First-principles data

When unstrained CrSb2 (Pnnm) is measured, the volume is 22.59 Å³/atom (diffraction). Calculations on chromium diantimonide (space group Pnn2, orthorhombic) (-1% uniaxial strain along [100]) with PBEsol yield a volume per atom of 21.9 Å^3/atom. With TASK, we obtain for KAgO₂ (space group Pmmm, orthorhombic) (-3% biaxial strain in the (001) plane) a CBM effective mass of 0.98 m_e.